Relaxed structures from a DFT study of interstitial Ru in Si (Fd-3m)

They can include metastable forms and reference structures, such as a clean host or a free molecule. Learned potentials proposed many of the starting structures, and made any amorphous part.

A periodic cell (RuSi54, charge +2, net moment 2 μB), relaxed in HSE06:
55
Lattice="8.1665 -8.1665 0 8.1665 0 8.1665 0 -8.1665 8.1665" pbc="T T T"
Si 2.024 -0.694 2.047
Si 7.479 -6.128 2.05
Si 4.76 -3.405 2.051
Si 8.846 -10.21 3.422
Si 6.122 -7.488 3.405
Si 3.402 -4.764 3.405
Si 7.48 -8.848 4.762
Si 4.764 -6.125 4.753
Si 10.193 -6.098 4.788
Si 2.046 -3.405 4.763
Si 7.48 -3.406 4.762
Si 4.791 -0.686 4.788
Si 8.838 -12.916 6.125
Si 6.137 -10.224 6.125
Si 11.554 -10.194 6.124
Si 3.409 -7.482 6.112
Si 8.855 -7.504 6.124
Si 6.119 -4.769 6.112
Si 7.49 -11.568 7.49
Si 4.766 -8.848 7.459
Si 10.204 -8.849 7.491
Si 2.044 -6.125 7.459
Si 7.484 -6.127 7.458
Si 12.928 -6.126 7.508
Si 4.761 -3.402 7.457
Si 10.157 -3.349 7.581
Si 7.538 -0.733 7.581
Si 6.131 -12.923 8.839
Si 11.554 -12.915 8.814
Si 8.847 -10.21 8.84
Si 6.139 -7.501 8.815
Si 11.562 -7.496 8.843
Si 8.868 -15.617 8.857
Si 3.436 -10.184 8.859
Si 14.257 -10.233 8.856
Si 8.826 -4.8 8.854
Si 4.764 -6.124 10.132
Si 10.207 -11.57 10.181
Si 7.489 -8.846 10.179
Si 12.933 -8.848 10.217
Si 10.213 -6.123 10.216
Si 7.503 -3.39 10.208
Si 11.564 -15.652 11.507
Si 8.855 -12.916 11.541
Si 14.296 -12.931 11.507
Si 6.141 -10.194 11.541
Si 11.553 -10.223 11.544
Si 8.838 -7.501 11.543
Si 10.214 -8.844 12.929
Ru 12.933 -14.29 12.994
Si 12.903 -11.565 12.953
Si 7.5 -6.152 12.954
Si 14.375 -15.731 14.342
Si 11.486 -12.852 14.342
Si 8.846 -10.209 14.264

A periodic cell (RuSi54), relaxed in HSE06:
55
Lattice="8.1665 -8.1665 0 8.1665 0 8.1665 0 -8.1665 8.1665" pbc="T T T"
Si 7.494 -6.118 2.052
Si 4.767 -3.391 2.055
Si 2.061 -0.658 2.078
Si 8.843 -10.209 3.404
Si 6.132 -7.496 3.405
Si 3.395 -4.758 3.408
Si 4.766 -6.127 4.746
Si 7.498 -3.388 4.739
Si 7.49 -8.854 4.766
Si 10.254 -6.071 4.781
Si 2.035 -3.395 4.763
Si 4.815 -0.63 4.781
Si 8.809 -12.937 6.098
Si 6.118 -10.251 6.101
Si 11.574 -10.166 6.097
Si 3.392 -7.495 6.094
Si 8.888 -7.482 6.097
Si 6.132 -4.755 6.096
Si 4.758 -8.869 7.432
Si 2.018 -6.132 7.434
Si 7.509 -6.121 7.431
Si 4.768 -3.378 7.432
Si 7.474 -11.584 7.479
Si 10.224 -8.831 7.482
Si 12.932 -6.123 7.525
Si 10.157 -3.348 7.576
Si 7.538 -0.738 7.575
Si 11.549 -12.911 8.755
Si 8.847 -10.208 8.813
Si 6.144 -7.506 8.756
Si 8.873 -15.631 8.875
Si 6.12 -12.931 8.86
Si 3.425 -10.176 8.876
Si 14.269 -10.242 8.875
Si 11.575 -7.483 8.864
Si 8.819 -4.789 8.871
Si 4.764 -6.124 10.043
Si 10.21 -11.572 10.153
Si 12.924 -8.863 10.221
Si 7.486 -8.843 10.154
Si 10.198 -6.131 10.221
Si 7.465 -3.43 10.242
Si 11.627 -15.591 11.51
Si 14.23 -12.995 11.509
Si 8.878 -12.915 11.552
Si 6.14 -10.171 11.553
Si 11.554 -10.248 11.556
Si 8.813 -7.5 11.556
Si 12.883 -11.622 12.95
Si 10.193 -8.864 12.907
Si 7.438 -6.176 12.951
Ru 12.934 -14.289 13.155
Si 8.846 -10.211 14.296
Si 14.369 -15.73 14.436
Si 11.49 -12.856 14.435

A periodic cell (RuSi54, net moment 2 μB), relaxed in HSE06 with forces of up to 0.16 eV/Å left:
55
Lattice="8.1665 -8.1665 0 8.1665 0 8.1665 0 -8.1665 8.1665" pbc="T T T"
Si 7.483 -6.125 2.038
Si 4.768 -3.405 2.036
Si 2.016 -0.705 2.006
Si 8.847 -10.213 3.405
Si 6.124 -7.485 3.411
Si 3.401 -4.762 3.405
Si 7.488 -8.85 4.761
Si 4.76 -6.124 4.761
Si 10.194 -6.132 4.754
Si 2.043 -3.402 4.766
Si 7.482 -3.406 4.755
Si 4.756 -0.688 4.754
Si 8.848 -12.928 6.136
Si 6.125 -10.208 6.133
Si 11.57 -10.209 6.135
Si 3.405 -7.488 6.131
Si 8.842 -7.486 6.134
Si 6.124 -4.767 6.128
Si 7.486 -11.567 7.482
Si 4.768 -8.842 7.49
Si 10.207 -8.846 7.479
Si 2.051 -6.122 7.486
Si 7.477 -6.127 7.49
Si 12.932 -6.124 7.487
Si 4.76 -3.413 7.488
Si 10.184 -3.383 7.496
Si 7.506 -0.703 7.497
Si 8.843 -15.642 8.843
Si 6.127 -12.93 8.841
Si 3.41 -10.214 8.846
Si 8.848 -10.208 8.842
Si 14.277 -10.204 8.845
Si 11.569 -7.488 8.84
Si 8.851 -4.776 8.848
Si 11.565 -12.928 8.87
Si 6.127 -7.49 8.87
Si 10.202 -11.563 10.203
Si 7.492 -8.854 10.201
Si 12.928 -8.842 10.207
Si 4.763 -6.126 10.217
Si 10.213 -6.13 10.205
Si 7.506 -3.38 10.171
Si 11.514 -15.703 11.533
Si 14.343 -12.884 11.534
Si 8.851 -12.93 11.566
Si 6.125 -10.201 11.567
Si 11.569 -10.216 11.568
Si 8.841 -7.489 11.566
Ru 12.933 -14.29 12.923
Si 12.938 -11.561 12.923
Si 10.213 -8.844 12.921
Si 7.5 -6.118 12.923
Si 14.331 -15.691 14.341
Si 11.527 -12.895 14.34
Si 8.846 -10.208 14.275

A periodic cell (RuSi54, charge +2), relaxed in DD-RSH-CAM:
55
Lattice="8.1665 -8.1665 0 8.1665 0 8.1665 0 -8.1665 8.1665" pbc="T T T"
Si 7.497 -6.13 2.016
Si 4.768 -3.394 2.032
Si 2.042 -0.663 2.024
Si 8.871 -10.204 3.4
Si 6.134 -7.472 3.397
Si 3.413 -4.751 3.395
Si 7.502 -8.837 4.724
Si 4.773 -6.109 4.738
Si 10.168 -6.154 4.804
Si 2.062 -3.396 4.752
Si 7.509 -3.374 4.755
Si 4.795 -0.666 4.782
Si 8.878 -12.916 6.126
Si 6.173 -10.176 6.136
Si 11.58 -10.207 6.121
Si 3.417 -7.474 6.095
Si 8.833 -7.511 6.148
Si 6.138 -4.754 6.096
Si 7.496 -11.586 7.48
Si 4.738 -8.852 7.455
Si 10.245 -8.84 7.486
Si 2.055 -6.14 7.49
Si 7.503 -6.081 7.465
Si 12.955 -6.13 7.478
Si 4.808 -3.382 7.479
Si 10.201 -3.378 7.469
Si 7.506 -0.671 7.472
Si 8.851 -15.652 8.837
Si 6.128 -12.916 8.849
Si 11.554 -12.871 8.832
Si 3.412 -10.204 8.844
Si 14.32 -10.189 8.833
Si 8.783 -10.13 8.803
Si 6.149 -7.504 8.76
Si 8.862 -4.754 8.846
Si 11.577 -7.471 8.852
Si 10.147 -11.493 10.13
Si 7.465 -8.804 10.216
Si 12.963 -8.839 10.183
Si 4.833 -6.178 10.157
Si 10.223 -6.107 10.199
Si 7.498 -3.377 10.193
Si 8.853 -12.92 11.543
Si 14.32 -12.949 11.54
Si 11.575 -10.199 11.525
Si 11.597 -15.652 11.56
Ru 11.622 -12.928 11.576
Si 6.126 -10.197 11.556
Si 8.859 -7.466 11.554
Si 10.204 -8.852 12.926
Si 12.983 -11.52 12.978
Si 7.501 -6.129 12.956
Si 14.312 -15.649 14.304
Si 11.582 -12.926 14.302
Si 8.852 -10.194 14.289

A periodic cell (RuSi54, charge +1, net moment 1 μB), relaxed in DD-RSH-CAM with forces of up to 0.11 eV/Å left:
55
Lattice="8.1665 -8.1665 0 8.1665 0 8.1665 0 -8.1665 8.1665" pbc="T T T"
Si 7.513 -6.121 2.032
Si 4.776 -3.391 2.042
Si 2.048 -0.646 2.031
Si 8.859 -10.19 3.389
Si 6.139 -7.48 3.39
Si 3.414 -4.752 3.4
Si 7.5 -8.835 4.742
Si 4.779 -6.117 4.739
Si 2.051 -3.386 4.74
Si 10.198 -6.131 4.823
Si 7.516 -3.379 4.762
Si 4.79 -0.645 4.761
Si 8.857 -12.92 6.098
Si 6.156 -10.18 6.132
Si 11.581 -10.19 6.096
Si 3.415 -7.48 6.096
Si 8.839 -7.492 6.138
Si 6.139 -4.753 6.098
Si 7.491 -11.587 7.469
Si 4.747 -8.846 7.468
Si 10.247 -8.829 7.471
Si 2.043 -6.127 7.456
Si 7.501 -6.085 7.474
Si 12.955 -6.128 7.505
Si 4.789 -3.376 7.452
Si 10.206 -3.379 7.505
Si 7.499 -0.669 7.48
Si 8.858 -15.639 8.831
Si 11.584 -12.917 8.781
Si 8.82 -10.161 8.784
Si 14.305 -10.198 8.83
Si 6.171 -7.516 8.784
Si 6.139 -12.919 8.861
Si 3.414 -10.193 8.863
Si 11.581 -7.481 8.863
Si 8.856 -4.753 8.863
Si 10.176 -11.52 10.105
Si 4.819 -6.153 10.106
Si 12.949 -8.858 10.2
Si 7.498 -8.836 10.206
Si 10.221 -6.115 10.209
Si 7.484 -3.382 10.199
Si 11.6 -15.624 11.547
Si 8.869 -12.901 11.546
Si 14.294 -12.941 11.539
Si 11.558 -10.214 11.541
Ru 11.584 -12.916 11.565
Si 6.137 -10.194 11.565
Si 8.858 -7.478 11.565
Si 10.207 -8.859 12.93
Si 7.48 -6.125 12.93
Si 12.962 -11.544 12.991
Si 14.305 -15.641 14.307
Si 8.856 -10.199 14.306
Si 11.578 -12.922 14.353

A periodic cell (RuSi54, charge -1, net moment 1 μB), relaxed in DD-RSH-CAM:
55
Lattice="8.1665 -8.1665 0 8.1665 0 8.1665 0 -8.1665 8.1665" pbc="T T T"
Si 7.507 -6.108 2.026
Si 4.778 -3.388 2.03
Si 2.06 -0.655 2.027
Si 8.855 -10.192 3.386
Si 6.139 -7.48 3.388
Si 3.413 -4.752 3.4
Si 4.78 -6.12 4.75
Si 7.5 -8.834 4.756
Si 10.179 -6.148 4.77
Si 2.048 -3.384 4.751
Si 7.508 -3.394 4.753
Si 4.774 -0.654 4.752
Si 8.855 -12.92 6.12
Si 6.152 -10.183 6.137
Si 11.582 -10.193 6.121
Si 3.414 -7.48 6.122
Si 8.849 -7.484 6.134
Si 6.137 -4.753 6.122
Si 7.498 -11.562 7.476
Si 4.774 -8.836 7.477
Si 10.224 -8.832 7.475
Si 2.063 -6.104 7.477
Si 7.503 -6.108 7.474
Si 12.933 -6.104 7.461
Si 4.761 -3.405 7.48
Si 10.228 -3.4 7.463
Si 7.495 -0.672 7.483
Si 8.862 -15.636 8.836
Si 6.13 -12.922 8.839
Si 3.411 -10.201 8.84
Si 8.845 -10.181 8.826
Si 14.294 -10.206 8.838
Si 6.157 -7.49 8.826
Si 11.586 -7.472 8.84
Si 8.863 -4.747 8.842
Si 11.578 -12.925 8.858
Si 10.18 -11.524 10.119
Si 4.817 -6.152 10.114
Si 12.933 -8.852 10.197
Si 7.501 -8.835 10.2
Si 10.219 -6.116 10.195
Si 7.483 -3.4 10.198
Si 11.592 -15.626 11.555
Si 8.868 -12.911 11.557
Ru 11.596 -12.918 11.575
Si 14.288 -12.932 11.561
Si 6.139 -10.194 11.57
Si 11.568 -10.215 11.559
Si 8.858 -7.478 11.571
Si 12.991 -11.515 12.944
Si 10.221 -8.853 12.921
Si 7.484 -6.113 12.919
Si 14.303 -15.643 14.296
Si 11.58 -12.918 14.258
Si 8.856 -10.199 14.296

A periodic cell (RuSi54, charge -2), relaxed in DD-RSH-CAM:
55
Lattice="8.1665 -8.1665 0 8.1665 0 8.1665 0 -8.1665 8.1665" pbc="T T T"
Si 7.506 -6.103 2.034
Si 4.776 -3.386 2.018
Si 2.075 -0.64 2.04
Si 8.858 -10.19 3.379
Si 6.133 -7.487 3.38
Si 3.413 -4.754 3.394
Si 2.047 -3.385 4.749
Si 7.501 -3.395 4.742
Si 4.76 -0.636 4.734
Si 7.502 -8.833 4.757
Si 4.778 -6.124 4.75
Si 10.16 -6.14 4.767
Si 8.854 -12.923 6.125
Si 6.158 -10.178 6.143
Si 11.586 -10.189 6.118
Si 3.408 -7.489 6.121
Si 8.854 -7.483 6.129
Si 6.134 -4.752 6.126
Si 12.925 -6.097 7.447
Si 10.234 -3.405 7.447
Si 7.509 -11.549 7.481
Si 4.783 -8.831 7.476
Si 10.216 -8.837 7.471
Si 2.071 -6.1 7.487
Si 7.497 -6.123 7.472
Si 4.752 -3.411 7.491
Si 7.491 -0.672 7.484
Si 8.863 -15.635 8.842
Si 6.134 -12.924 8.831
Si 3.405 -10.193 8.832
Si 8.865 -10.193 8.847
Si 14.292 -10.212 8.848
Si 6.148 -7.483 8.84
Si 11.588 -7.478 8.833
Si 8.857 -4.747 8.831
Si 11.58 -12.929 8.881
Si 10.175 -11.543 10.128
Si 4.834 -6.139 10.114
Si 12.912 -8.87 10.209
Si 7.502 -8.839 10.195
Si 10.216 -6.118 10.185
Si 7.478 -3.414 10.208
Si 11.584 -15.576 11.564
Si 8.877 -12.915 11.568
Ru 11.622 -12.914 11.587
Si 14.265 -12.923 11.577
Si 11.579 -10.263 11.58
Si 6.13 -10.187 11.564
Si 8.858 -7.483 11.566
Si 10.229 -8.868 12.902
Si 7.482 -6.106 12.905
Si 13.018 -11.501 12.956
Si 11.583 -12.914 14.228
Si 14.302 -15.639 14.288
Si 8.853 -10.199 14.289

A periodic cell (RuSi54, charge +4), relaxed in DD-RSH-CAM with forces of up to 0.14 eV/Å left:
55
Lattice="8.1665 -8.1665 0 8.1665 0 8.1665 0 -8.1665 8.1665" pbc="T T T"
Si 7.473 -6.127 2.043
Si 4.759 -3.416 2.042
Si 2.009 -0.718 2.027
Si 8.848 -10.208 3.435
Si 6.121 -7.484 3.384
Si 3.404 -4.768 3.385
Si 7.475 -8.836 4.771
Si 4.763 -6.126 4.766
Si 10.192 -6.125 4.788
Si 2.05 -3.416 4.772
Si 7.477 -3.409 4.776
Si 4.766 -0.692 4.792
Si 8.85 -12.912 6.144
Si 6.145 -10.206 6.138
Si 11.548 -10.213 6.139
Si 3.412 -7.478 6.115
Si 8.841 -7.505 6.142
Si 6.115 -4.773 6.113
Si 7.503 -11.552 7.496
Si 10.19 -8.863 7.497
Si 4.764 -8.837 7.487
Si 2.055 -6.126 7.489
Si 7.471 -6.124 7.488
Si 12.93 -6.127 7.463
Si 4.764 -3.414 7.485
Si 10.157 -3.357 7.566
Si 7.538 -0.73 7.567
Si 8.865 -15.623 8.846
Si 6.137 -12.918 8.805
Si 11.555 -12.913 8.849
Si 3.432 -10.195 8.841
Si 8.846 -10.208 8.847
Si 14.261 -10.224 8.842
Si 11.557 -7.497 8.807
Si 8.83 -4.796 8.847
Si 6.14 -7.502 8.85
Si 10.201 -11.559 10.198
Si 7.495 -8.855 10.199
Si 12.934 -8.835 10.205
Si 4.759 -6.128 10.193
Si 10.22 -6.125 10.209
Si 7.519 -3.368 10.193
Si 11.533 -15.687 11.504
Si 8.854 -12.911 11.533
Si 14.327 -12.9 11.504
Si 6.14 -10.2 11.532
Si 11.555 -10.214 11.532
Si 8.84 -7.503 11.537
Si 10.218 -8.842 12.943
Ru 12.934 -14.287 12.952
Si 12.922 -11.555 12.957
Si 7.501 -6.133 12.961
Si 14.376 -15.739 14.313
Si 11.484 -12.843 14.309
Si 8.848 -10.209 14.251

A periodic cell (RuSi54, charge +3, net moment 1 μB), relaxed in DD-RSH-CAM:
55
Lattice="8.1665 -8.1665 0 8.1665 0 8.1665 0 -8.1665 8.1665" pbc="T T T"
Si 7.473 -6.131 2.042
Si 4.759 -3.412 2.046
Si 2.012 -0.708 2.03
Si 8.845 -10.21 3.426
Si 6.12 -7.484 3.397
Si 3.406 -4.768 3.398
Si 7.476 -8.843 4.762
Si 4.764 -6.126 4.76
Si 10.175 -6.116 4.78
Si 2.05 -3.409 4.762
Si 7.476 -3.41 4.775
Si 4.77 -0.701 4.781
Si 8.857 -12.915 6.133
Si 6.142 -10.207 6.135
Si 11.551 -10.212 6.135
Si 3.412 -7.479 6.118
Si 8.834 -7.503 6.133
Si 6.115 -4.772 6.117
Si 7.505 -11.556 7.487
Si 10.189 -8.861 7.488
Si 4.763 -8.836 7.485
Si 2.054 -6.128 7.484
Si 7.473 -6.122 7.484
Si 12.93 -6.126 7.48
Si 4.764 -3.414 7.485
Si 10.162 -3.355 7.557
Si 7.532 -0.731 7.556
Si 8.858 -15.627 8.844
Si 6.14 -12.915 8.815
Si 3.431 -10.197 8.846
Si 8.846 -10.208 8.849
Si 14.261 -10.22 8.845
Si 11.554 -7.502 8.815
Si 8.836 -4.793 8.845
Si 11.553 -12.917 8.854
Si 6.141 -7.501 8.853
Si 10.198 -11.562 10.201
Si 7.497 -8.852 10.202
Si 12.934 -8.838 10.21
Si 4.761 -6.128 10.198
Si 10.222 -6.122 10.209
Si 7.513 -3.378 10.194
Si 11.526 -15.686 11.52
Si 8.841 -12.915 11.539
Si 14.333 -12.9 11.522
Si 6.142 -10.206 11.54
Si 11.553 -10.21 11.54
Si 8.854 -7.501 11.541
Ru 12.934 -14.287 12.948
Si 12.92 -11.548 12.949
Si 10.22 -8.84 12.94
Si 7.52 -6.137 12.947
Si 14.372 -15.727 14.308
Si 11.488 -12.855 14.308
Si 8.848 -10.209 14.254

A periodic cell (RuSi54, charge +2, net moment 2 μB), relaxed in DD-RSH-CAM:
55
Lattice="8.1665 -8.1665 0 8.1665 0 8.1665 0 -8.1665 8.1665" pbc="T T T"
Si 7.478 -6.127 2.05
Si 4.761 -3.407 2.05
Si 2.027 -0.692 2.053
Si 8.846 -10.21 3.421
Si 6.123 -7.488 3.403
Si 3.402 -4.764 3.403
Si 7.48 -8.847 4.765
Si 4.764 -6.125 4.753
Si 10.187 -6.096 4.785
Si 2.046 -3.406 4.765
Si 7.48 -3.407 4.761
Si 4.793 -0.695 4.784
Si 8.839 -12.919 6.122
Si 6.134 -10.222 6.12
Si 11.557 -10.196 6.12
Si 3.408 -7.482 6.11
Si 8.854 -7.5 6.12
Si 6.119 -4.769 6.11
Si 7.491 -11.566 7.487
Si 10.203 -8.851 7.489
Si 4.767 -8.846 7.462
Si 2.046 -6.123 7.462
Si 7.483 -6.128 7.461
Si 12.929 -6.126 7.509
Si 4.76 -3.404 7.46
Si 10.158 -3.35 7.582
Si 7.537 -0.732 7.582
Si 6.13 -12.924 8.834
Si 11.556 -12.917 8.818
Si 8.847 -10.21 8.841
Si 6.137 -7.499 8.819
Si 11.562 -7.495 8.837
Si 8.869 -15.618 8.856
Si 3.436 -10.183 8.858
Si 14.258 -10.234 8.855
Si 8.825 -4.798 8.854
Si 4.764 -6.124 10.139
Si 10.207 -11.569 10.185
Si 7.489 -8.847 10.184
Si 12.932 -8.846 10.217
Si 10.214 -6.124 10.216
Si 7.5 -3.392 10.214
Si 11.566 -15.652 11.514
Si 8.852 -12.918 11.541
Si 14.294 -12.932 11.514
Si 6.139 -10.2 11.541
Si 11.555 -10.217 11.544
Si 8.841 -7.5 11.543
Si 12.902 -11.557 12.949
Si 10.214 -8.843 12.928
Ru 12.933 -14.29 13
Si 7.506 -6.153 12.95
Si 14.375 -15.733 14.334
Si 11.486 -12.85 14.334
Si 8.846 -10.209 14.262

A periodic cell (RuSi54), relaxed in DD-RSH-CAM:
55
Lattice="8.1665 -8.1665 0 8.1665 0 8.1665 0 -8.1665 8.1665" pbc="T T T"
Si 7.494 -6.119 2.051
Si 4.767 -3.391 2.054
Si 2.063 -0.656 2.08
Si 8.843 -10.21 3.401
Si 6.132 -7.496 3.406
Si 3.395 -4.758 3.409
Si 4.766 -6.127 4.745
Si 7.498 -3.388 4.739
Si 7.491 -8.855 4.765
Si 10.255 -6.07 4.781
Si 2.035 -3.395 4.763
Si 4.816 -0.629 4.782
Si 8.808 -12.937 6.097
Si 6.118 -10.251 6.1
Si 11.574 -10.165 6.096
Si 3.392 -7.495 6.095
Si 8.888 -7.482 6.096
Si 6.132 -4.755 6.096
Si 4.758 -8.87 7.431
Si 2.017 -6.132 7.433
Si 7.509 -6.121 7.43
Si 4.768 -3.378 7.431
Si 7.474 -11.584 7.479
Si 10.224 -8.831 7.481
Si 12.932 -6.123 7.524
Si 10.157 -3.348 7.577
Si 7.538 -0.738 7.576
Si 11.549 -12.912 8.754
Si 8.847 -10.208 8.813
Si 6.144 -7.506 8.755
Si 8.873 -15.631 8.875
Si 6.119 -12.931 8.86
Si 3.425 -10.175 8.877
Si 14.269 -10.243 8.876
Si 11.575 -7.482 8.864
Si 8.818 -4.789 8.872
Si 4.764 -6.124 10.042
Si 10.21 -11.572 10.152
Si 12.925 -8.862 10.221
Si 7.486 -8.843 10.153
Si 10.198 -6.131 10.22
Si 7.463 -3.432 10.243
Si 11.629 -15.589 11.513
Si 14.228 -12.998 11.511
Si 8.878 -12.916 11.552
Si 6.139 -10.172 11.553
Si 11.555 -10.248 11.556
Si 8.813 -7.499 11.555
Si 10.193 -8.864 12.907
Si 12.882 -11.623 12.95
Si 7.437 -6.177 12.951
Ru 12.934 -14.289 13.156
Si 8.846 -10.211 14.296
Si 14.368 -15.729 14.437
Si 11.491 -12.857 14.436

A periodic cell (RuSi54, net moment 2 μB), relaxed in DD-RSH-CAM with forces of up to 0.15 eV/Å left:
55
Lattice="8.1665 -8.1665 0 8.1665 0 8.1665 0 -8.1665 8.1665" pbc="T T T"
Si 7.483 -6.124 2.038
Si 4.768 -3.405 2.037
Si 2.016 -0.705 2.007
Si 8.847 -10.213 3.408
Si 6.123 -7.485 3.41
Si 3.402 -4.762 3.405
Si 7.487 -8.849 4.761
Si 4.76 -6.124 4.761
Si 10.19 -6.132 4.753
Si 2.043 -3.403 4.766
Si 7.482 -3.405 4.755
Si 4.757 -0.693 4.754
Si 8.849 -12.928 6.136
Si 6.126 -10.207 6.133
Si 11.57 -10.21 6.135
Si 3.404 -7.488 6.13
Si 8.841 -7.486 6.134
Si 6.124 -4.766 6.128
Si 7.486 -11.567 7.481
Si 4.768 -8.842 7.489
Si 10.207 -8.846 7.478
Si 2.051 -6.122 7.486
Si 7.477 -6.128 7.489
Si 12.932 -6.123 7.494
Si 4.76 -3.413 7.487
Si 10.184 -3.383 7.496
Si 7.506 -0.703 7.497
Si 8.844 -15.642 8.844
Si 6.128 -12.929 8.844
Si 3.411 -10.214 8.846
Si 8.848 -10.208 8.842
Si 14.277 -10.205 8.846
Si 11.568 -7.489 8.842
Si 8.851 -4.776 8.848
Si 11.565 -12.928 8.868
Si 6.127 -7.49 8.868
Si 10.203 -11.563 10.202
Si 7.492 -8.854 10.201
Si 12.927 -8.843 10.207
Si 4.763 -6.126 10.211
Si 10.213 -6.13 10.205
Si 7.506 -3.38 10.172
Si 11.515 -15.702 11.534
Si 14.341 -12.886 11.535
Si 8.85 -12.928 11.566
Si 6.126 -10.202 11.567
Si 11.569 -10.215 11.568
Si 8.842 -7.49 11.566
Ru 12.933 -14.289 12.921
Si 12.938 -11.557 12.922
Si 10.213 -8.844 12.92
Si 7.505 -6.119 12.922
Si 14.33 -15.689 14.339
Si 11.529 -12.896 14.339
Si 8.846 -10.208 14.275
